Computed values

At the DFT (r2SCAN) level, diyttrium trisulfide [Pnma, no. 62] shows a magnetic moment of 0.00 Bohr magnetons per atom.

According to DFT (PBE), Ta$_{9}$Os$_{9}$Rh$_{2}$ [I4/m, no. 87] has a formation energy from the elements of -0.31 eV atom⁻¹.

At the r²SCAN+rVV10 level, Y$_{2}$FeBr$_{2}$ [R$\bar{3}$m, no. 166] (NM calculation) shows a formation energy from the elements of -0.80 eV atom⁻¹.

According to DFT (PBE), Nd2MgTe4 [Fd-3m] has a formation energy from the elements of -1.25 eV atom⁻¹.

At the a learned potential, on a structure that the potential relaxed and DFT didn't level, CoBeB [P4/nmm, no. 129] shows a mean atomic volume of the structure optimised with a machine-learned potential and not with DFT of 7.55 Å3/atom, an E$_{f}$ (MLIP energy and geometry, not DFT-relaxed) of -0.224 eV atom⁻¹ and a MLIP energy above competing phases (MLIP-relaxed structure, no DFT relaxation) of 60 meV per atom.

According to DFT (r2SCAN), EuBe2Ge2 [P4/nmm] has a rigidity modulus of 59.2 GPa and an elastic modulus of 143 GPa.

At the DFT (PBE) level, NdAgAs$_{2}$ [P4/nmm, no. 129] shows an average volume per atom of 21.9 Å3/atom. As measured, NdAgAs2 (Pmmn) has a volume of 21.34 Å³/atom (diffraction).

According to DFT (r2SCAN), Ni2O(PO4) [I41/amd] has a magnetic moment of 0.00 Bohr magnetons per atom.

At the DFT (r2SCAN) level, NaCuZr2F11 [P-1] (remark: the magnetic order is undecided) shows a maximum on-site magnetic moment of 0.80 Bohr magnetons, a magnetic polarization J of 0.06 T and an energy by which FM order is favored over the best competing order of 0.0 meV per magnetic atom.

At the r²SCAN+U level, cobalt(IV) fluoride [P2/c, no. 13] shows a density ρ of 3.72 g cm⁻³ and an E$_{compound}$ − E$_{competing}$ phases of 38 meV per atom.

According to r²SCAN+rVV10, Hf$_{3}$N$_{2}$ [P$\bar{3}$m1, no. 164] has a formation energy from the elements of -1.58 eV atom⁻¹.

According to DFT (r2SCAN), monoclinic N5PuU4 [Cm, monoclinic] has an average volume per atom of 14.8 Å3/atom.